First-principles data

Compound  Symmetry  Case  Theory  Remark  Result  experiment
calcium pernitride  I4/mmm  B dopant on a N site, 1 out of 16  LAK  -  density of states within about 0.4 eV of the Fermi level 0.444 states/eV per atom  -
MgLiBi(110) surface  F-43m  film thickness 11.6 Å  DFT (PBE)  doubtful: the cells may differ in a second way, such as a distortion that only some of them made, so their differences needn't come from the stated change  surface energy 0.0 J/m²  -
Ga<sub>4</sub>Al<sub>2</sub>N<sub>3</sub>P<sub>3</sub>  P3m1  neutral P-on-Ga antisite defect (site 2 of 4), supercell size: 36 atoms, reference: pure elements  PET-OMat-S+D3(BJ) (machine-learned potential)  -  formation energy 0.8 eV  -
Ba<sub>2</sub>PbTi<sub>3</sub>O<sub>9</sub>  P3m1  -  MACE-MPA-0 (machine-learned potential)  -  highest zone-centre vibration of the computed cell 772.7 cm⁻¹  -
Ag<sub>2</sub>InGaO<sub>4</sub>  P-6m2  N dopant on an O site (site 2 of 4), 12.5% N doping  optB88-vdW  -  net spin moment of the cell 0.951 μB; largest spin moment on one atom 0.456 μB  -
ScIn<sub>2</sub>Y<sub>3</sub>Al<sub>6</sub>N<sub>12</sub>  P31m  -  DFT (PBE)  -  density 4.403 g/cm³; mean distance to the nearest neighbour 1.980 Å; lattice constant a 5.869 Å; lattice constant c 11.02 Å; mean distance from In to its 4 nearest neighbours 2.146 Å; mean distance from Sc to its 4 nearest neighbours 2.082 Å  -
NaLi<sub>3</sub>ScNbN<sub>4</sub>  Pm  -  DFT (PBEsol)  doubtful: the cell and its end members may not have kept one structure  energy of mixing from Li4ScNbN4 and Na4ScNbN4 in the P2/m structure 52.30 meV/atom  -
diamond cubic Si  Fd-3m  (111) surface, 15.8 Å film, hydrogen-capped  DFT (PBEsol)  -  electron affinity 3.9 eV  -
rock salt columbium carbide(001) surface  Fm-3m  film thickness 9.0 Å  DFT (PBE)  -  work function 3.6 eV  NbC (Fm-3m): work function = 4.02 eV (298 K)
nickel  -  -  AM05  -  net magnetic moment 0.6 μB per atom  saturation moment per atom = 0.61 μB (fcc, 298 K)
B2 PdMn  -  Pt dopant on a Mn site, 1 out of 16  DFT (PBE)  -  substitution energy -0.1 eV  -
Ga3PSb2  Imm2  (100) surface, 6.2 Å film  DFT (r2SCAN)  -  ionization potential 5.1 eV  -
c-boron monophosphide(110) surface  -  film thickness 9.6 Å  DFT (PBEsol)  -  ionization potential 5.6 eV  -
ZrMoSi  Fmmm  (110) surface, 4.4 Å film  DFT (PBE)  -  surface energy 1.9 J/m²  -
CoCu  R-3m  (11-20) surface, 8.6 Å film  DFT (LDA)  doubtful: it includes the strain energy of another functional's geometry  surface energy 2.6 J/m²  -
TiTaSi<sub>2</sub>(11-20) surface  R-3m  film thickness 7.2 Å  DFT (LDA)  doubtful: it includes the strain energy of another functional's geometry  surface energy 2.2 J/m²  -
KIn<sub>3</sub>(110) surface  Fm-3m  film thickness 5.4 Å  DFT (PBE)  doubtful  density of states within about 0.2 eV of the Fermi level 0.459 states/eV per atom  -
AuCuSn2  Pnnm  (100) surface, 10.5 Å film  PBE+D3  -  work function 4.5 eV  -
W<sub>3</sub>MoO<sub>12</sub>  P4mm  -  DFT (PBE)  -  lattice constant a 5.348 Å; lattice constant c 8.047 Å  -
3R-MoSSe  R3m  sheet, 1 layer  DFT (LDA)  doubtful  ionization potential 5.5 eV  -
Sb<sub>2</sub>SeTe<sub>2</sub>  R3m  two-dimensional crystal, layer count 3  HSE06@PBE  doubtful  ionization potential 4.3 eV  -
diantimony tritelluride  Pnma  neutral Te monovacancy (site 3 of 3), 40-atom simulation cell  PBE+D3(BJ)  -  mean outward shift of the defect site's first shell of neighbours -0.101 Å; largest shift of a host atom 0.248 Å  -
Sn<sub>2</sub>S<sub>2</sub>SeTe  P3m1  I dopant on a Te site, biaxially strained by +1% in the ordered crystal's own (0001) plane, 1 out of 4  PET-OMat-S (machine-learned potential)  doubtful: it includes the strain energy of another functional's geometry  substitution energy -0.7 eV  -
wurtzite gallium monophosphide(10-10) surface  -  film thickness 6.7 Å  HSE06@PBE  -  computed smallest direct gap 2.369 eV  GaP (P63mc): band gap = 2.19 eV (nanostructure, film, 10 K, photoluminescence excitation)
TiAsI  P3m1  -  DFT (r2SCAN)  doubtful: it includes the strain energy of another functional's geometry  formation energy -0.8 eV per atom  -
GeSb<sub>2</sub>Se<sub>2</sub>Te<sub>2</sub>  R3m  Mn dopant on a Sb site (next to 6 Se), 1 out of 8  rev-vdW-DF2  doubtful: the moment doesn't fit the electron count, so bands are partly filled on this k-mesh  computed gap between filled and empty levels 0.000 eV  -
W<sub>2</sub>MoSi<sub>6</sub>  Fmmm  neutral interstitial H atom, supercell size: 27 atoms, reference: pure elements  DFT (PBE)  -  formation energy 1.5 eV  -
Fe<sub>2</sub>AlB<sub>2</sub> MAB phase(100) surface  -  film thickness 7.2 Å  DFT (LDA)  -  density of states within about 0.2 eV of the Fermi level 0.732 states/eV per atom; spin polarisation near the Fermi level -23.27 %; largest spin moment on one atom 0.852 μB  -
rock-salt HfC  Fm-3m  (001) surface, 16.3 Å film  DFT (PBE)  -  mean distance to the nearest neighbour 2.286 Å; distance between the film's outermost nuclei 13.98 Å; shortest distance between two atoms 2.224 Å  -
Hf<sub>3</sub>Nb<sub>2</sub>C<sub>5</sub>  R-3m  -  DFT (r2SCAN)  -  formation energy -1.0 eV per atom  -
PdNiGe<sub>2</sub>(100) surface  Pmn2<sub>1</sub>  film thickness 5.3 Å  DFT (PBEsol)  -  density of states within about 0.2 eV of the Fermi level 0.439 states/eV per atom  -
NiCuSi(110) surface  F-43m  film thickness 5.7 Å  DFT (PBEsol)  -  surface energy 1.6 J/m²  -